compound; symmetry; system; method; computed band gap [eV]; experiment
TeSeO6; C2; -; HSE06@PBE; 3.61; -
4H-stannic sulfide; -; nanosheet, number of layers: 4; DFT (LDA); 1.04; bulk SnS2 (4-layer polytype, P63mc): band gap = 2.22 eV (optical absorption)